* PrMgGa [P-62m, no. 189]: GGA-PBEsol ΔEf -0.49 eV atom⁻¹
* LaPdSbO6 [P312, no. 149]: r2SCAN meta-GGA ΔEf -1.91 eV atom⁻¹
* RbBi2 [Fd-3m]: r2SCAN+rVV10 average volume per atom 36.3 Å³ per atom
* Ag2PbSeS2 [Cmc2_1, no. 36]: HSE06+D3 average volume per atom 25.4 Å³ per atom
* CuInAl4S8 [R3m, no. 160]: DD-RSH-CAM with spin-orbit coupling calculated smallest vertical gap relative to the band gap Eg, both from DD-RSH-CAM 0.00 eV
* TeSe5 [C2]: HSE06 hybrid DFT calculated direct band gap 1.02 eV, calculated energy gap including spin-orbit interaction 0.87 eV
* PrNi2As2 [P4/nmm]: r2SCAN meta-GGA density 8.11 g/cm³, E_compound − E_competing phases -5 meV atom⁻¹, DOS at the Fermi level 0.35 per eV per atom
* Mg2In2SeS4 [P-3m1], (0001) surface: r2SCAN+rVV10 IP 5.39 eV
* CsSmCdSe3 [Cmcm, no. 63]: r2SCAN+rVV10 LTC in the direction of easiest heat flow at 300 K from the phonon Boltzmann equation at the r2SCAN level 1.88 W m⁻¹ K⁻¹
* TaCoGe [Pnma, no. 62]: GGA-PBEsol ΔEf -0.50 eV atom⁻¹
* barium zinc oxysulfide [Cmcm, no. 63]: HISS calculated electronic band gap at the HISS level 3.84 eV, calculated HISS minimum direct gap minus fundamental gap 0.48 eV [observed: band gap 3.9 eV (powder, diffuse reflectance)]
* Y2NiIn2Sn4 [Cmmm, no. 65], (010) facet, no spin: r2SCAN meta-GGA E_surf 0.77 J/m2
* Fe9Co7 [Pm-3m, no. 221]: r2SCAN meta-GGA a* minus b* in the CIE L*a*b* colour space 1.6
* Ca6HfO8 [Fm-3m, no. 225]: r2SCAN meta-GGA density 4.20 g/cm³, E_compound − E_competing phases 12 meV atom⁻¹, E_coh 6.12 eV atom⁻¹
* BaMo2O4(PO4)2 [P2_1/c, no. 14], temperature: 300: HSE06 hybrid DFT BTE-predicted c-direction phonon thermal conductivity κph at 300 K in HSE06 1.61 W m⁻¹ K⁻¹
* CdAlSbS [R3m]: r2SCAN+rVV10 calculated direct band gap 0.62 eV